Calculated properties

Fe3Ni3H2 in Cmmm; r2SCAN; cell volume per atom 8.9 Å^3/atom
ScNbO4 in Pnc2, no spin; r2SCAN; cell volume per atom 11.7 Å^3/atom
monoclinic Eu₂VI₄Br₂ in C2/m, #12; PBE; cell volume per atom 42.9 Å^3/atom
monoclinic Pb₃WO₆ in Cm, #8; r2SCAN+rVV10; cell volume per atom 16.5 Å^3/atom
rhombohedral CsSnCl₃ in R3m, #160; r2SCAN; cell volume per atom 35.6 Å^3/atom; vs experiment: CsSnCl3 (Pm-3m): volume = 33.35 Å³/atom (diffraction)
Cs3NiO2(O2)2 in P-1; r2SCAN+U; cell volume per atom 23.1 Å^3/atom
tetragonal CdPa₂O₆ in I4₁/amd, #141; r2SCAN; cell volume per atom 17.4 Å^3/atom
trigonal KLi₂AcBi₂ in P-3m1, #164; r2SCAN; cell volume per atom 32.0 Å^3/atom